Formula	Symmetry	System	Functional	Remark	Result	observed
TiO2	Pnma	(001) surface, 4.5 Å film	DFT-PBE	-	electron affinity 4.13 eV	TiO2 (rutile, P42/mnm): electron affinity 4 eV (single crystal, derived from Au barrier height, assuming effective mass 9 m0, Au Schottky barrier)
WTiS2Se2	Cm	sheet, 1 layer	DFT (LDA)	-	calculated band-gap energy 0.00 eV	-
ordered LiTa₀.₅Nb₀.₅O₃	No. 148	-	RPBE	doubtful: it includes the strain energy of another functional's geometry	alloy formation enthalpy from the R3̄c parent compounds LiNbO₃ and LiTaO₃ -0.471 meV/atom	-
ordered W₀.₅Mo₀.₅Se₂	No. 2	Sb incorporated on the Mo sublattice (SbMo), 1 in every 4 substituted	DFT-HSE06	doubtful	net spin magnetisation per cell 1 Bohr magnetons	-
calcium dicarbide-I(110) slab	-	13.5 Å thin film	PBEsol+D3	doubtful: it includes the strain energy of another functional's geometry	surface energy 0.57 J m⁻²	-
HfSnS₄	No. 113	-	SevenNet-l3i5 (machine-learned potential)	-	elastic stiffness c11 -138.8 GPa; elastic stiffness c12 284.8 GPa; elastic stiffness c13 58.90 GPa; elastic stiffness c33 125.7 GPa; elastic stiffness c44 25.35 GPa; highest Gamma-point phonon wavenumber of the calculated cell 380.0 1/cm	-
CdHgZn2S4	Cm	-	Stillinger-Weber (force field)	-	lowest optical phonon frequency at Γ (imaginary shown as negative) 74.52 1/cm	-
body-centered cubic molybdenum	-	neutral vacancy (VMo), 54-atom host supercell, chemical potentials taken from the elemental phases	PET-OMAD-S (machine-learned potential)	-	ΔEf 3.01 eV	Mo (Im-3m): vacancy formation energy 3 eV (by positron annihilation)
ordered Mg₀.₅Zn₀.₅Se	No. 186	-	PET-OMAD-S (machine-learned potential)	-	formation energy from the elements -0.92 eV per atom	-
CrGeTe₂(101̄0) slab	No. 164	7.2 Å thin film	DFT-PBE	-	surface energy 0.20 J m⁻²	-
GeSi₂	No. 12	neutral Si-site vacancy (VSi) (next to 2 Ge and 2 Si), 36-atom supercell, Ge-rich conditions	DFT-PBE	doubtful	ΔEf 2.81 eV	-
La₂Si₃N₄O₃(100) slab	No. 113	11.7 Å thin film	HSE03	-	calculated band-gap energy 2.71 eV	-